Simulation summary

| compound | space group | system | method | remark | result | experiment |
|---|---|---|---|---|---|---|
| germanium monosulfide | P$\bar{6}$m2 | - | DFT (PBEsol) | - | DOS within ~0.2 eV of E$_F$ 0.302 states/eV per atom; Fermi velocity averaged over the Fermi surface 7.434 10⁵ m/s | - |
| InBNSb | R3m | uniaxial strain ε = +1.5% along [11$\bar{2}$0] | PBE+D4 | - | theoretical band-gap energy 0.00 eV | - |
| In$_2$GaAlSb$_4$ (indium gallium aluminum antimonide) | P3m1 | (0001) biaxial strain, ε = -1.2% | DFT (PBEsol) | - | lattice constant a 4.410 Å; c lattice constant 14.79 Å; D$_{calc}$ 5.421 g/cm³; average nearest-neighbor distance ⟨d$_{NN}$⟩ 2.705 Å; shortest bond length from Ga to its first coordination sphere 2.651 Å; maximum first-shell bond length around gallium 2.683 Å | - |
| Pb$_2$HfTiO$_6$ (lead hafnium titanium oxide) | P4mm | (110) biaxial strain, ε = +1.6% | TPSS | - | reciprocal of the direction-averaged inverse hole effective mass 0.507 mₑ | - |
| cuprite cuprous oxide | - | uniaxial strain ε = +1.5% along [001] | DFT (PBE) | - | lowest zone-center optical phonon frequency (negative if imaginary) 66.13 cm⁻¹ | - |
| ReSSe | - | ultrathin sheet | PET-OMAD-S (machine-learned potential) | - | mean 2D Young's modulus 90.99 N/m | - |
| Sn$_5$MgO$_6$ (tin magnesium oxide) | P4mm | - | LDA (VWN) | - | theoretical band-gap energy 0.52 eV | - |
| SnCsIBr$_2$ | P4/mmm | uniaxial strain ε = +2% along [110] | r2SCAN meta-GGA | - | lattice constant a 5.873 Å; c lattice constant 6.252 Å; D$_{calc}$ 4.148 g/cm³; average nearest-neighbor distance ⟨d$_{NN}$⟩ 3.205 Å; shortest bond length from Sn to its first coordination sphere 2.936 Å; maximum first-shell bond length around tin 3.126 Å | - |
| Hf5NbCN5 | P3m1 | - | PET-OMat-S (machine-learned potential) | - | V/N 11.7 A^3/atom | - |
| Mg$_3$CdZn$_2$Te$_6$ (magnesium cadmium zinc telluride) | Pm | - | SevenNet-0 (machine-learned potential) | - | bulk modulus B$_0$ 36 GPa | - |
| Nb$_5$C$_2$N$_3$ | C2/m | - | DFT (PBEsol) | - | DOS within ~0.2 eV of E$_F$ 0.422 states/eV per atom | - |
| SiGe | Imm2 | -2.25% biaxial strain in the (100) plane | DFT (PBE) | - | E$_{strained}$ − E$_{unstrained}$ 12.47 meV per atom; mean in-plane stress σ$_∥$ (positive = tensile) -4.134 GPa | - |
| LaZrBr$_2$ (lanthanum zirconium bromide) | R3m | (0001) biaxial strain, ε = +1% | PBE+D3(BJ) | - | relative change in the (0001) interplanar spacing -0.555 % | - |
| cobalt(II) selenide | P6$_3$/mmc | - | DFT (PBEsol) | - | DOS within ~0.2 eV of E$_F$ 0.925 states/eV per atom | - |
| tetragonal lead titanate | - | - | PET-OMat-S+D3(BJ) (machine-learned potential) | - | V/N 12.9 A^3/atom | volume = 12.66 Å³/atom (90 K, diffraction) |
| cubic perovskite barium ruthenate | Pm$\bar{3}$m | - | r2SCAN meta-GGA | - | V/N 13.0 A^3/atom | BaRuO3 (R-3m): volume = 13.78 Å³/atom (diffraction) |
| wolframite-type zinc tungstate | - | shear strain of +1.5% between the [100] and [010] directions | DFT (PBE) | - | average nearest-neighbor distance ⟨d$_{NN}$⟩ 1.891 Å; shortest bond length from Zn to its first coordination sphere 2.061 Å; maximum first-shell bond length around zinc 2.298 Å | - |
| BeCd$_3$S$_3$Se | P3m1 | - | r2SCAN meta-GGA | doubtful: it includes the strain energy of another functional's geometry | heat of formation -0.75 eV atom⁻¹ | - |
| BiBaO$_2$Br | I4mm | under uniaxial strain of +2% in the [110] direction, other dimensions fixed | PET-OMAD-S (machine-learned potential) | - | E$_{strained}$ − E$_{unstrained}$ 2.920 meV per atom; tension-positive uniaxial stress 2.067 GPa | - |
| GaSBr | Pmmn | on the lattice of CrSBr | DFT (PBE) | - | reciprocal of the direction-averaged inverse hole effective mass 0.708 mₑ | - |
| ZrSSe | P3m1 | - | PBE+D3(BJ) | - | V/N 23.1 A^3/atom | - |
| intermetallic Co$_2$Cu | I4/mcm | - | DFT (PBEsol) | - | lattice constant a 5.525 Å; c lattice constant 4.487 Å; D$_{calc}$ 8.796 g/cm³; average nearest-neighbor distance ⟨d$_{NN}$⟩ 2.228 Å | - |
| ZrSiC2 | P63mc | - | DFT (PBEsol) | - | V/N 13.2 A^3/atom | - |
| Ta$_2$VO$_6$ (tantalum vanadium oxide) | P4$_2$/mnm | - | r2SCAN meta-GGA | - | theoretical gap between occupied and unoccupied bands at the sampled k-points (may overestimate the band gap, reported as 0 below 0.1 eV) 0.54 eV | - |